Calculated properties

| compound | space group | case | method | remark | result | expt. |
|---|---|---|---|---|---|---|
| Zr₄CuZn | P4/mmm | with the lattice vectors of Ti₄CuZn | r2SCAN | - | density of states within about 0.2 eV of the Fermi level 0.755 states/eV per atom | - |
| MgGePN | I2₁2₁2₁ | - | PBEsol | - | longitudinal speed of sound in a polycrystal 6.311 km/s; transverse speed of sound in a polycrystal 3.427 km/s; elastic Debye temperature 451.5 K | - |
| ZrTa₃Si₂Ge₂Te₄ | Fmm2 | - | SOGGA11 | - | density of states within about 0.4 eV of the Fermi level 0.409 states/eV per atom | - |
| MgCdSe2 | P-4m2 | -2.4% biaxial strain in the (001) plane | PBEsol | - | energy relative to the unstrained cell 4.422 meV/atom; mean in-plane stress, positive in tension -1.089 GPa | - |
| Sc2CoIn | P4/mmm | -1% biaxial strain in the (100) plane | PET-OMat-S (machine-learned potential) | without LO-TO splitting | highest zone-center phonon frequency 265 cm⁻¹ | - |
| Pb₂HfSe₄ | I4/mmm | - | PBEsol | - | volume 28.1 Å³ per atom | - |
| Hf₂NbIn | P4/mmm | - | WC | doubtful | mean Fermi velocity 3.834 10⁵ m/s | - |
| KNaLiVTe₄ | I4̄ | - | HSE06 | - | theoretical band gap 1.30 eV | - |
| LaScAu2Ga2 | C2/m | - | OFR2 | - | theoretical band gap 0.00 eV | - |
| Cu2Bi2O2SSe | P4mm | - | rVV10 | - | bulk modulus 77 GPa | - |
| Zr₂PdAu | P4/mmm | - | PET-MAD-S 1.6 (machine-learned potential) | - | volume 19.1 Å³ per atom | - |
| PSN (Pb₂ScNbO₆) | R3̄ | - | SevenNet-l3i5 (machine-learned potential) | without LO-TO splitting | highest zone-center phonon frequency 747 cm⁻¹ | - |
| In₃GaAlN₅ | R3m | biaxial ε∥ = -3%, (101̄0) plane | r2SCAN | - | lattice constant c 40.47 Å; density 6.431 g/cm³; mean distance to the nearest neighbour 1.981 Å; shortest distance from Ga to its first shell of neighbours 1.892 Å; longest distance from Ga to its first shell of neighbours 2.048 Å; strain normal to the (10-10) plane 2.645 % | - |
| aluminium monotelluride (AlTe) | P3̄m1 | - | PET-MAD-S 1.6+D3(BJ) (machine-learned potential) | - | volume 31.0 Å³ per atom | - |
| Ti₂SbS | R3m | - | optB86b-vdW | - | volume 17.7 Å³ per atom | - |
| In₂Al₄Se₃S₃ | Cm | - | DD-r2SCANH | - | theoretical band gap 2.71 eV | - |
| Y₄AsTe₃ | Cmmm | - | HSE06 | - | theoretical band gap 0.00 eV | - |
| GeSH2 | Cm | - | r2SCANh | - | theoretical smallest direct gap 3.435 eV | - |
| AlB2-type hafnium diboride | - | - | LAK | - | density of states within about 0.4 eV of the Fermi level 0.096 states/eV per atom | - |
| NiCuC₄N₄ | Cmcm | - | r2SCAN+rVV10 | - | volume 14.5 Å³ per atom | - |
| B20 PtAl | P2₁3 | - | r2SCAN+SOC | - | volume 14.5 Å³ per atom | - |
| ZrGaInAl | Pmmm | - | HSE06 | - | lowest optical phonon at the zone centre (negative if imaginary) 108.6 cm⁻¹ | - |
| AuGaSe₂ | P1 | - | rev-vdW-DF2 | - | formation energy -0.23 eV per atom | - |
| Nb3Sb | Pm-3n | +2.4% biaxial strain in the (110) plane | optB86b-vdW | - | density of states within about 0.2 eV of the Fermi level 0.597 states/eV per atom; energy relative to the unstrained cell 18.00 meV/atom; mean in-plane stress, positive in tension 6.450 GPa | - |
| PtAgCu₃ | R3m | - | HSE03 | - | theoretical band gap 0.00 eV | - |
| NbTaC | P21/m | - | r2SCAN | - | volume 14.0 Å³ per atom | - |
| Pd₂AlGa | P4/mmm | - | PET-OMat-S (machine-learned potential) | - | shear modulus (Hill average) 38.14 GPa; Young's modulus (Hill average) 104.8 GPa; elastic constant C11 204.5 GPa; elastic constant C12 85.25 GPa; elastic constant C13 125.6 GPa; elastic constant C33 165.7 GPa | - |
| Ba2Zn3Si | P-6m2 | - | PET-OMAD-S (machine-learned potential) | - | volume 26.7 Å³ per atom | - |
| Fe₃PdB₂ | Fmm2 | - | HISS | - | density of states within about 0.4 eV of the Fermi level 0.274 states/eV per atom; spin polarisation near the Fermi level -14.57 %; largest spin moment on one atom 3.256 μB | - |
| LaScGa₂ | P4/mmm | uniaxial strain ∥ [001]: -1% | HISS | without LO-TO splitting | highest zone-center phonon frequency 211 cm⁻¹ | - |
| Ag₂CdSiS₂Se₂ | Fmm2 | - | r2SCAN | - | formation energy -0.49 eV per atom | - |
| Mo₃Ir | Pm3̄n | pressurized to 7.5 GPa | BEEF-vdW | - | theoretical band gap 0.00 eV | Mo3Ir (Pm-3n) at ambient pressure: band gap = 0 eV (a metal, no gap) |